Computed values

| crystal | space group | system | theory | remark | result | experiment |
|---|---|---|---|---|---|---|
| LaTe (lanthanum monotelluride) | P6_3/mmc, hexagonal | - | r²SCAN | - | cell volume per atom 35.1 Å³ per atom | LaTe (Fm-3m): volume 33.32 Å³/atom (diffraction) |
| Al4P3As | R3m | - | GGA-PBEsol | - | electron band mass 0.32 m_0 | - |
| ordered ZnS0.5Te0.5 | R3m, rhombohedral | ε_[0001] = -1%, uniaxial | PBEsol on HSE06 bands with spin–orbit coupling | - | isotropically averaged electron mobility μ_e at 300 K 476.5 cm2/V·s; longitudinal electron mobility (parallel to stress, 300 K) 495.1 cm2/V·s; average electron mobility perpendicular to the stress at 300 K 467.2 cm2/V·s; p-type carrier mobility at 300 K (orientational average) 188.2 cm2/V·s; μ_h along the stress axis at 300 K 42.17 cm2/V·s; average μ_h normal to the stress axis at 300 K 261.2 cm2/V·s | - |
| c-boron nitride | - | - | GGA-PBEsol | - | shear modulus (VRH average) 388.2 GPa; E_Hill 872.1 GPa; stiffness matrix element C11 792.2 GPa; stiffness matrix element C12 182.3 GPa; stiffness matrix element C44 456.3 GPa | shear modulus 405 GPa (cubic, polycrystal, 298 K, binderless sintered, grain size 2-12 um), Young's modulus 909 GPa (cubic, polycrystal, 298 K), C11 820 GPa (cubic (c-BN)), C12 190 GPa (cubic, 298 K), C44 480 GPa (cubic) |
| BGaP2 | P-4m2, tetragonal | - | PBEsol on HSE06 bands with spin–orbit coupling | - | isotropically averaged electron mobility μ_e at 300 K 1198 cm2/V·s; electron mobility parallel to c at 300 K 1804 cm2/V·s; p-type carrier mobility at 300 K (orientational average) 644.9 cm2/V·s; basal-plane hole mobility at 300 K 600.3 cm2/V·s | - |
| Sr2ZnN2 | I4/mmm, tetragonal | in the unit cell of Ca2ZnN2 | PBE0@PBE | - | calculated band-gap energy 2.27 eV | - |
| antifluorite rubidium selenide | Fm-3m, cubic | (001) plane strained biaxially by +2.4%, remaining dimensions unchanged | GLLB-SC | - | calculated direct gap E_g,dir 5.169 eV | - |
| ordered CaTe0.5S0.5 | P4/mmm, tetragonal | - | revPBE | doubtful: it includes the strain energy of another functional's geometry | E_mix (ref. CaS and CaTe, both Fm-3m) 109.7 meV atom⁻¹ | - |